Ta4OTe9I4 (C2/c): calculated and measured properties

Volume: lab: 31.80 Å³/atom (298 K, diffraction) | calculated: r2SCAN+rVV10 32.5 Å³/atom